Within HSE06, yttrium borate in No. 167 is found to have a computed band gap Eg of 7.05 eV.
AgBi8Sc7(BO3)16 in P-1 was studied in G0W0 with spin-orbit coupling, where its computed band gap Eg equals 2.56 eV.
In the lab, Cu2ZnGeS4 (I-4) shows a band gap of 2.25 eV (single crystal, spectroscopic ellipsometry at room temperature). Within HSE06, kesterite copper zinc germanium sulfide in No. 82 is found to have a computed band gap Eg of 2.00 eV.
Within HSE06, rubidium thallium indium telluride (RbTlIn2Te4) in No. 124 is found to have a computed band gap Eg of 1.76 eV.
Within HSE06, MnZrO4 in P2/c is found to have a computed band gap Eg of 3.14 eV.
palladium iridium oxide (Pd2IrO6) in No. 136 was studied in PBEsol, where its computed band gap Eg equals 0.00 eV.
iridium trioxide in No. 52 was studied in HSE06, where its computed band gap Eg equals 1.08 eV.
Within r2SCAN+D4, Ga9Sb7Se9 in No. 156 is found to have a computed band gap Eg of 0.07 eV.
Within HSE06, ordered Na1.5Li0.5SO4 in No. 2 is found to have a computed band gap Eg of 7.47 eV.
Within HSE06, Al3SbTe3 in No. 8 is found to have a computed band gap Eg of 1.55 eV.
Within HSEsol, MgAl2Si2C4 in No. 14 is found to have a computed band gap Eg of 3.13 eV.
As measured, CuWO4 (phase not stated) has a band gap of 2.3 eV (approximate, n-type). copper tungstate in No. 65 was studied in r2SCAN+U, where its computed band gap Eg equals 1.34 eV.
alpha-MoO3·H2O was studied in GW (G0W0 from r2SCAN), where its computed band gap Eg equals 5.69 eV.
Within r2SCAN+rVV10, KTmZrSe4 in P2/c (remark: 4f levels left out) is found to have a computed band gap Eg of 1.43 eV.
Within HSE06, BaSrCa5Bi2SiO6 in Cmcm is found to have a computed band gap Eg of 1.58 eV.
In the lab, MgSiN2 (Pna21) shows a band gap of 5.6 eV (X-ray emission and absorption). Within HSE06, magnesium silicon nitride in No. 166 is found to have a computed band gap Eg of 5.79 eV.